vdW-DF3-opt2 run on B2 RhY finished: lattice constant a = 3.403 Å; vs measured: a = 3.407 Å (diffraction)